First-principles data

When NaBiTi2O6 (BNT) [R3, No. 146] is calculated with DD-r²SCANH with spin-orbit coupling, the calculated Eg is 4.05 eV. In the lab, NaBiTi2O6 (alloy, R3c) shows a band gap of 3.26 eV (diffuse reflectance).

We ran HSE06 hybrid DFT on As1 Cu1 S1 Sr2 [P6_3/mmc, No. 194] and found that its calculated Eg is 0.95 eV.

When As1 Ca3 N1 [Imma, No. 74] is calculated with r²SCAN+rVV10, the calculated Eg is 1.17 eV.

We ran DD-r²SCANH with spin-orbit coupling on Cs2NaLaBr6 (cesium sodium lanthanum bromide) [I4/m, No. 87] and found that its calculated Eg is 7.20 eV.

We ran GW (G0W0@r²SCAN) on AgCN [R3m] (start: r²SCAN) and found that its calculated Eg is 5.50 eV.

When Ga1 In1 S3 [Cmc2_1, No. 36] is calculated with r²SCAN+rVV10, the calculated Eg is 2.25 eV. Experiment gives Ga1 In1 S3 (P61) a band gap of 2.73 eV (imaging spectroscopic ellipsometry).

We ran HSE06 hybrid DFT on NaBC4O8 (sodium bis(oxalate)borate) [I-42m, No. 121] and found that its calculated Eg is 5.48 eV.

When B3 Fr1 O5 [P2_12_12_1, No. 19] is calculated with r2SCAN meta-GGA, the calculated Eg is 5.69 eV.

We ran r2SCAN meta-GGA on Cr2 Ni1 S1 Se3 [Cm, No. 8] and found that its calculated Eg is 0.38 eV.

We ran HSE06 hybrid DFT on Li1 Mo2 O8 Tb1 [C2, No. 5] (remark: 4f levels left out) and found that its calculated Eg is 4.63 eV.

When Al1 C1 F4 Mg1 N2 Na1 [Pnma, No. 62] is calculated with HSE06 hybrid DFT, the calculated Eg is 5.81 eV.

When K3RhH4F10 [P-1] is calculated with HSE06 hybrid DFT, the calculated Eg is 4.46 eV.